In the lab, Cs2TeBr6 (Fm-3m) shows a = 10.916 Å (single crystal, 293 K, single-crystal X-ray diffraction). With revTPSS, we obtain for vacancy-ordered double perovskite Cs2TeBr6 a lattice constant a of 11.179 Å.

Experimentally, Nd2Zr2O7 (Fd-3m) has a volume of 13.86 Å³/atom (diffraction). Calculations on pyrochlore Nd2Zr2O7 with LAK yield a volume of 14 Å³/atom.

Experiment gives SrPbO3 (Pnma) a formation enthalpy of -949.4 kJ/mol (powder, 298.15 K, isoperibol solution calorimetry in 6M HCl). With PBEsol, we obtain for orthorhombic SrPbO3 (space group Pnma) a formation energy of -1.8 eV/atom.

As measured, CuAlS2 (I-42d) has a volume of 18.38 Å³/atom (diffraction). Calculations on chalcopyrite CuAlS2 (space group I-42d) with HSE06 yield a volume of 19 Å³/atom.

With RPBE, we obtain for CoCO3 (space group R-3c) (remark: in its own antiferromagnetic order) a net magnetic moment of 0.0 μB/atom.

When Tl6SI4 (P4/mnc) is measured, the formation enthalpy is -595.1 kJ/mol (298 K, EMF). With vdW-DF3-opt2, we obtain for Tl6SI4 (space group P4/mnc) a formation energy of -0.6 eV/atom.

Measurements on Zr5Si3 (P63/mcm) find a formation enthalpy of -576.1 kJ/mol (hexagonal). With revTPSS, we obtain for D88 Zr5Si3 a formation energy of -0.9 eV/atom.

Experimentally, Rh (Fm-3m) has a bulk modulus of 264 GPa (fcc, ultrasound). Calculations on fcc Rh with r2SCAN, Reuss's bound at 300 K yield a bulk modulus of 270 GPa.

With vdW-DF3-opt2, we obtain for GaBr3 (space group P2_1/c) a lattice constant a of 8.814 Å, a lattice constant b of 5.492 Å, a lattice constant c of 10.849 Å and a cell angle β of 107.62 degrees.

With B3LYP, we obtain for CaWO4 (space group I41/a) a highest phonon at Γ with LO-TO splitting of 926 cm⁻¹.

With LC-ωPBE, we obtain for rock-salt BaTe (space group Fm-3m) (on the r2SCAN+rVV10 structure) a theoretical least direct gap of 7.20 eV.

In the lab, TlGaSe2 (C2/c) shows a = 10.772, b = 10.771, c = 15.636 Å (monoclinic layered, literature crystal structure, on the paper's own axes). Calculations on monoclinic TlGaSe2 with r2SCANh yield a lattice constant a of 10.860 Å, a lattice constant b of 10.810 Å, a lattice constant c of 15.826 Å and a cell angle β of 99.94 degrees.